| crystal | space group | case | theory | remark | result | observed |
|---|---|---|---|---|---|---|
| NbRh | No. 10 | - | DFT (LDA) | - | computed energy gap 0.00 eV | NbRh (L1_0, P4/mmm): band gap 0 eV (a metal, no gap) |
| MgMnCoPt | No. 131 | - | DFT-HSE06 | doubtful: it includes the strain energy of another functional's geometry | total-energy difference E − E(ordered F4̄3m) 23.93 meV/atom | - |
| stannite Cu2ZnGeSe4 | I-42m | - | TPSSh | - | computed energy gap 0.53 eV | Cu2ZnGeSe4 (I-4): band gap 1.38 eV (powder, diffuse reflectance) |
| rock-salt titanium(IV) carbide | - | - | optB88-vdW | - | computed energy gap 0.00 eV | - |
| 1T-platinum disulphide | - | +3.38% shear strain between [1-100] and [0001] | DFT (LDA) | doubtful: it relaxed to a cell whose proportions differ from the given one's by over 8% | strain energy 3.461 meV/atom; shear stress σs 1.944 GPa | - |
| NbWPtCu | Pmm2 | - | SCAN+rVV10 | - | average DOS within approximately ±0.2 eV of the Fermi level 0.634 states/eV per atom; average Fermi velocity 4.086 10⁵ m/s | - |
| La₆Co₂Mn | No. 162 | - | DFT-PBEsol | - | elastic constant C44 7.09 GPa; polycrystalline Poisson's ratio ν (Hill average) 0.336; polycrystalline longitudinal sound velocity 2.466 km s⁻¹; vt (polycrystal) 1.225 km s⁻¹; θD^el 134.2 K | - |
| BiSb₃S₂Se₂Te₂ | No. 6 | -3.6% uniaxial strain along [100] | HSE06+D3 | - | computed minimum direct energy gap 0.665 eV; strain energy 7.594 meV/atom; uniaxial stress (+ tensile, − compressive) -2.317 GPa | - |
| FeCoB2 | Amm2 | - | DFT-PBEsol | - | longest Co bond length in the first coordination shell 2.115 angstrom | - |
| alpha-UCdO₄ | - | +3% biaxial strain in the (0001) plane | DFT-HSE06 | - | computed minimum direct energy gap 3.720 eV; hole effective mass mh* harmonically averaged over directions 2.050 m_0 | - |
| NbMo3Se7Te | P3m1 | +2% biaxial strain in the (0001) plane, other dimensions held | r2SCAN+D3(BJ) | - | strain energy 10.67 meV/atom; average in-plane stress (tensile positive) 4.011 GPa | - |
| Hf₂RePt | No. 123 | - | DFT-HSE06 | - | mean atomic volume 17.8 Å³ per atom | - |